At the GGA-PBEsol level, Cr3Ge4Sc2 (Pnma) shows a volume of 14.6 Å³ per atom.
At the r²SCAN level, BPt2Ta (P-1) shows a volume of 13.3 Å³ per atom.
According to HSEsol, Na2W4O13 (sodium tetratungstate) (P-1) has a volume of 13.3 Å³ per atom.
According to r²SCAN, Al2Si2Sn (Amm2) has a volume of 20.6 Å³ per atom.
According to r²SCAN+rVV10, Au2RuSe3 (P21) has a volume of 21.1 Å³ per atom.
According to r²SCAN+U+rVV10, MoO7V2 (P-1) has a volume of 13.7 Å³ per atom.
According to r²SCAN+rVV10, Ag2BF11Ti (P-4) has a volume of 13.4 Å³ per atom.
At the r²SCAN+rVV10 level, BiO5ScSn (P2_1/c) shows a volume of 12.8 Å³ per atom.
At the r²SCAN level, Ba4CuO4 (P4/nmm) shows a volume of 20.3 Å³ per atom.
At the r²SCAN level, AuBaV3 (P4/nmm) shows a volume of 22.2 Å³ per atom.
At the r²SCAN level, AlMn3Ti4 (R-3m) shows a volume of 15.5 Å³ per atom.
According to r²SCAN+rVV10, Mo4Te3 (P21/m) has a volume of 25.0 Å³ per atom.
At the r²SCAN+rVV10 level, O7W2Zr (P-1) shows a volume of 11.8 Å³ per atom.
According to r²SCAN+rVV10, Cr2SnTe5 (P6_3/mmc) has a volume of 27.2 Å³ per atom.
At the r²SCAN+U level, O8SiTi3 (Pnn2) shows a volume of 9.6 Å³ per atom.
According to r²SCAN, Ca3SiSe5 (Pmn21) has a volume of 27.9 Å³ per atom.
At the r²SCAN level, N3NiTi2V2 (P3) shows a volume of 10.0 Å³ per atom.
At the r²SCAN level, AuBGe2O6 (P1) shows a volume of 11.4 Å³ per atom.
At the optB86b-vdW level, CO2 (carbon dioxide) (P2_1) shows a volume of 11.1 Å³ per atom. In the lab, CO2 (Pa-3) shows a volume of 14.82 Å³/atom (150 K, diffraction).
At the r²SCAN level, FeGeMn4 (Cmmm) shows a volume of 13.3 Å³ per atom.
According to r²SCAN, FeGa2Sn (P-1) has a volume of 19.1 Å³ per atom.
According to r²SCAN, B5Mg2 (C2/m) has a volume of 10.1 Å³ per atom.
According to r²SCAN+rVV10, GaInIrS5 (P2/m) (no spin) has a volume of 19.4 Å³ per atom.
At the r²SCAN+rVV10 level, Cu4O4Sn (P1) shows a volume of 11.0 Å³ per atom.
At the r²SCAN level, HfMnMo2 (P4/nmm) shows a volume of 16.6 Å³ per atom.
At the r²SCAN level, Ge3N4 (germanium nitride) (P31c) shows a volume of 12.4 Å³ per atom.
At the HSE level, CaB4O7 (calcium tetraborate) (P4_12_12) shows a volume of 8.1 Å³ per atom.
At the r²SCAN level, AlCrMnSi3 (Amm2) shows a volume of 11.7 Å³ per atom.
At the r²SCAN+rVV10 level, LaO6STe (C2/m) shows a volume of 15.0 Å³ per atom.
At the r²SCAN level, NbO6SrW (Amm2) shows a volume of 13.3 Å³ per atom.
According to r²SCAN, HfO5Pd2 (P2/m) has a volume of 11.8 Å³ per atom.
At the r²SCAN level, FeGeSi (Cmce) shows a volume of 13.2 Å³ per atom.